{"formula": "Cu3TaSe4", "sg": "P-43m", "xc": "GGA-PBEsol", "volume [Å³ per atom]": 22}
{"formula": "GaAl2PAs2", "sg": "Imm2", "xc": "revPBE+D3(BJ)", "volume [Å³ per atom]": 21}
{"formula": "Mg2TiSiO6", "sg": "Cm", "xc": "MACE-MPA-0 (machine-learned potential)", "volume [Å³ per atom]": 10}
{"formula": "Lu3TaO7", "sg": "Cmcm", "xc": "GGA-PBE", "volume [Å³ per atom]": 13}
{"formula": "MnCoFe4O8", "sg": "F-43m", "xc": "rigid-ion Morse (force field)", "volume [Å³ per atom]": 11}
{"formula": "MoW2C3", "sg": "R32", "xc": "optB86b-vdW", "volume [Å³ per atom]": 10}
{"formula": "Ba3SrTa2O9", "sg": "P-3m1", "xc": "MACE-MPA-0+D3(BJ) (machine-learned potential)", "volume [Å³ per atom]": 16, "measured": "Ba3SrTa2O9 (P63/mmc): volume 16.34 Å³/atom (diffraction)"}
{"formula": "Ga2AlInP4", "sg": "Pm", "xc": "GGA-PBEsol", "volume [Å³ per atom]": 21}